When MnSe (R-3m) is calculated with r²SCAN, the max. atomic spin moment m<sub>s</sub> is 4.372 μ_B.

We ran PBEsol on a nanosheet of SnO<sub>2</sub> (constrained to the PtO<sub>2</sub> lattice) and found that its ionization energy is 8.64 eV.

When K2PdF4 (P4/mmm) is calculated with PBEsol, the formation energy is -2.17 eV atom⁻¹.

When monoclinic GeSn<sub>2</sub>N<sub>4</sub> (Pm, #6) is calculated with MACE-MPA-0 (machine-learned potential), the bulk modulus is 130 GPa.

We ran PBE on orthorhombic CdLa<sub>2</sub>Ge (Amm2, #38) (constrained to the La<sub>2</sub>CdPb lattice) and found that its mean NN distance is 3.189 Å and its average Ge-site bond length (9 nearest neighbors) is 3.339 Å.

We ran HSE06@PBE on tetragonal InPS<sub>4</sub> (I-4, #82) (-1.5% equibiaxial strain in (100)) and found that its calculated E<sub>g</sub> is 3.36 eV. When unstrained InPS4 (I-4) is measured, the band gap is 3.44 eV.

When cubic GaW<sub>4</sub>Se<sub>8</sub> (F-43m, #216) is calculated with PET-MAD-S 1.6 (machine-learned potential), the formation energy is -0.54 eV atom⁻¹.

We ran MACE-MPA-0 (machine-learned potential) on monoclinic ZnMnS<sub>2</sub> (Cm, #8) and found that its G<sub>Hill</sub> is 17.01 GPa, its Young's modulus E in the Hill approximation is 46.31 GPa, its maximum phonon frequency at Γ (simulation cell) is 300.9 cm⁻¹, its VRH Poisson's ratio is 0.361, its longitudinal acoustic velocity (polycrystalline average) is 4.630 km/s and its v<sub>t</sub> (polycrystal) is 2.160 km/s.

When hexagonal InN (P-6m2, #187) is calculated with PBE, the V/N is 13.6 Å3/atom. Measurements on InN (P63mc) find a volume of 15.39 Å³/atom (diffraction).

When rhombohedral Nb<sub>2</sub>LiKO<sub>6</sub> (R3, #146) (-3% equibiaxial strain in (0001)) is calculated with PBE (remark: doubtful), the electron effective mass is 2.51 mₑ.

We ran PBEsol on orthorhombic Ga<sub>4</sub>In<sub>4</sub>As<sub>3</sub>Sb<sub>5</sub> (Pmm2, #25) and found that its lattice parameter along the a axis is 4.350 Å, its unit cell dimension b is 4.356 Å, its unit cell dimension c is 24.64 Å, its ρ is 5.591 g/cm^3 and its mean NN distance is 2.620 Å.

When trigonal Cd<sub>4</sub>SSe<sub>2</sub>Te (P3m1, #156) (+1.5% equibiaxial strain in (0001)) is calculated with r²SCAN, the ε<sub>zz</sub> (z normal to the (0001) plane) is -1.325 %.

We ran HSE06@PBE on coesite (SiO<sub>2</sub>) (C2/c, #15) and found that its calculated E<sub>g</sub> is 7.70 eV. Experiment gives SiO2 (quartz, P3121) a band gap of 9.0 eV (approximate).

We ran PBE+D3(BJ) on trigonal TiSSe (P3m1, #156) and found that its formation energy is -1.27 eV atom⁻¹.

When cristobalite-like BAsO<sub>4</sub> is calculated with MACE-MPA-0 (machine-learned potential), the formation energy is -1.84 eV atom⁻¹.

We ran PBEsol on α-Li<sub>3</sub>N (+3% equibiaxial strain in (10-10), other strain components zero) (remark: doubtful) and found that its static relative permittivity is 11.3. When unstrained Li3N (P6/mmm) is measured, the static permittivity is 6 (along c, infrared reflectivity).

We ran GLLB-SC on ordered Ba₀.₅Ca₀.₅TiO₃ (#123) ((110) plane strained biaxially by +1.5%) and found that its calculated E<sub>g</sub> is 3.72 eV.

We ran LDA on monoclinic VTiO<sub>4</sub> (P2<sub>1</sub>/c, #14) and found that its lattice parameter along the a axis is 5.354 Å, its unit cell dimension b is 4.528 Å, its unit cell dimension c is 5.349 Å, its ρ is 4.617 g/cm^3, its mean NN distance is 1.890 Å and its lattice angle β of the conventional cell is 115.4 °.

We ran rigid-ion Morse (force field) on tetragonal Ti<sub>2</sub>SrBaO<sub>6</sub> (P4/mmm, #123) (-0.75% equibiaxial strain in (100)) and found that its ΔE vs. the undeformed cell is 1.023 meV atom⁻¹ and its ⟨σ<sub>∥</sub>⟩ (tension positive) is -1.774 GPa.

When rhombohedral PtSn<sub>3</sub>S<sub>8</sub> (R-3m, #166) (-0.8% equibiaxial strain in (0001)) is calculated with PBEsol, the ΔE vs. the undeformed cell is 0.931 meV atom⁻¹ and the ⟨σ<sub>∥</sub>⟩ (tension positive) is -0.761 GPa.

We ran BLYP on B2 AuY and found that its V/N is 23.8 Å3/atom. Experimentally, it has a volume of 22.54 Å³/atom (diffraction).

When trigonal GePbC<sub>2</sub> (P3m1, #156) is calculated with rev-vdW-DF2, the density of states within about 0.2 eV of the Fermi energy is 0.272 states/eV per atom and the Fermi velocity averaged over the Fermi surface is 5.294 10⁵ m/s.

When trigonal SiC (P3m1, #156) is calculated with PBE, the bulk modulus is 213 GPa. Experiment gives SiC (β (cubic), F-43m) a bulk modulus of 210 GPa.

We ran PBE on tetragonal Au<sub>2</sub>Mn (I4/mmm, #139) (-1.5% equibiaxial strain in (001)) and found that its net magnetization is 1.35 μB/atom. Measurements on unstrained Au2Mn (tetragonal, I4/mmm) find a saturation moment per atom of 1.13 μB (in a saturating field, field-induced ferromagnetic state, fields up to 300 kOe, pulsed-field magnetization).